Computed values

Compound & Method & Remark & Calculated bandgap energy [eV] & observed \\
\hline
C-type neodymium(III) oxide & HSE06 & 4f levels left out & 5.12 & Nd2O3 (Ia-3): optical gap = 4.8 eV (give or take 0.1, at an unstated temperature, by spectroscopic ellipsometry, on an epitaxial film) \\